At the r2SCAN level, trigonal Li<sub>2</sub>ClBr in P3m1 shows a cell volume per atom of 22.9 Å³/atom. At the PBEsol level, AlB2-type tantalum diboride shows a cell volume per atom of 9.1 Å³/atom. Experiment gives TaB2 (P6/mmm) a volume of 8.93 Å³/atom (diffraction). According to r2SCAN, rhombohedral RuNi in R-3m (+3% biaxial strain in the (0001) plane) has a cell volume per atom of 12.7 Å³/atom. According to WC, cubic CoPt in Pm-3m has a cell volume per atom of 13.2 Å³/atom. Experiment gives CoPt (P4/mmm) a volume of 13.34 Å³/atom (diffraction). At the LDA level, niccolite (nickel arsenide) (-2.4% biaxial strain in the (0001) plane) shows a cell volume per atom of 13.2 Å³/atom. Measurements on unstrained NiAs (P63/mmc) find a volume of 14.07 Å³/atom (diffraction). At the PBE level, BaSrHf2O6 in Pmm2, orthorhombic shows a cell volume per atom of 14.6 Å³/atom. According to PBE, tetragonal zirconium silicon telluride (ZrSiTe) in P4/nmm has a cell volume per atom of 22.9 Å³/atom. As measured, it has a volume of 21.66 Å³/atom (295 K, diffraction). According to MACE-MPA-0 (machine-learned potential), trigonal WMoN<sub>2</sub> in P-3m1 (+2% biaxial strain in the (10-10) plane) has a cell volume per atom of 10.2 Å³/atom. At the PET-OMat-S (machine-learned potential) level, α-lanthanum sulfide (+1% biaxial strain in the (001) plane) shows a cell volume per atom of 25.4 Å³/atom. When unstrained La2S3 (Pnma) is measured, the volume is 25.78 Å³/atom (diffraction). According to PBE, trigonal PbCd<sub>2</sub>ZnSe<sub>4</sub> in P3m1 has a cell volume per atom of 30.4 Å³/atom. At the PBEsol level, ZrGe2N4 in R3m shows a cell volume per atom of 11.3 Å³/atom. According to PBE+D3(BJ), hexagonal zinc tin nitride (ZnSnN<sub>2</sub>) in P-6m2 has a cell volume per atom of 14.8 Å³/atom. According to r2SCAN, fluorite-type titanium hydride (+2.4% uniaxial strain along [111]) has a cell volume per atom of 7.1 Å³/atom. Measurements on unstrained TiH2 (Fm-3m) find a volume of 7.25 Å³/atom (diffraction). According to TPSS, tetragonal Bi<sub>2</sub>ScAlO<sub>6</sub> in P4/mmm has a cell volume per atom of 12.0 Å³/atom. According to PBE, tetragonal LiNaO in P4/nmm has a cell volume per atom of 10.6 Å³/atom. At the PBEsol level, monoclinic BAl<sub>3</sub>N<sub>4</sub> in Pm shows a cell volume per atom of 9.3 Å³/atom. At the PET-OMat-S (machine-learned potential) level, tetragonal Sr<sub>2</sub>HfSiO<sub>6</sub> in P4/mmm (at 5 GPa) shows a cell volume per atom of 12.0 Å³/atom. At the PBEsol level, orthorhombic PdNiSi<sub>2</sub> in Pmc2<sub>1</sub> shows a cell volume per atom of 13.2 Å³/atom. At the r2SCAN level, orthorhombic IrGe in Pnma (+1% biaxial strain in the (001) plane) shows a cell volume per atom of 15.8 Å³/atom. When unstrained IrGe (Pnma) is measured, the volume is 15.37 Å³/atom (diffraction). According to rigid-ion Morse (force field), rhombohedral strontium germanate (SrGeO<sub>3</sub>) in R32 (at 20 GPa) has a cell volume per atom of 11.3 Å³/atom. Experiment gives SrGeO3 (C2/c) at ambient pressure a volume of 15.91 Å³/atom (293 K, diffraction). According to PBEsol, CuZn2O3 in Cm has a cell volume per atom of 11.6 Å³/atom. According to PBEsol, PbCo2ZrO6 in P4/mmm has a cell volume per atom of 10.1 Å³/atom. At the SevenNet-0 (machine-learned potential) level, Ag2NiSn in Pmm2 shows a cell volume per atom of 17.4 Å³/atom. At the LDA level, monoclinic MoTiIrAl<sub>6</sub> in P2 (at 7.5 GPa) shows a cell volume per atom of 14.0 Å³/atom. At the SevenNet-0 (machine-learned potential) level, Ti2TaWCo8 in R3m (+2% biaxial strain in the (0001) plane) shows a cell volume per atom of 12.6 Å³/atom. According to r2SCAN, monoclinic Cs<sub>2</sub>SnGeCl<sub>6</sub> in Pm has a cell volume per atom of 35.5 Å³/atom. According to PW91, aluminum antimonide (AlSb) has a cell volume per atom of 30.0 Å³/atom. As measured, it has a volume of 28.86 Å³/atom (diffraction). At the PBEsol level, rhombohedral Al<sub>4</sub>PAs<sub>2</sub>Sb in R3m shows a cell volume per atom of 23.8 Å³/atom. According to MACE-MPA-0+D3(BJ) (machine-learned potential), hexagonal Ge<sub>3</sub>Si<sub>3</sub>N<sub>8</sub> in P-6 has a cell volume per atom of 11.4 Å³/atom. At the PBEsol level, monoclinic RhCoNi<sub>2</sub> in C2/m shows a cell volume per atom of 11.4 Å³/atom. At the PET-OMAD-S (machine-learned potential) level, monoclinic ZrTiPd<sub>2</sub>Si<sub>4</sub> in Pm (+2% biaxial strain in the (100) plane) shows a cell volume per atom of 15.6 Å³/atom. According to RPBE, orthorhombic TaWMo<sub>2</sub>P<sub>4</sub> in Pmm2 has a cell volume per atom of 15.2 Å³/atom.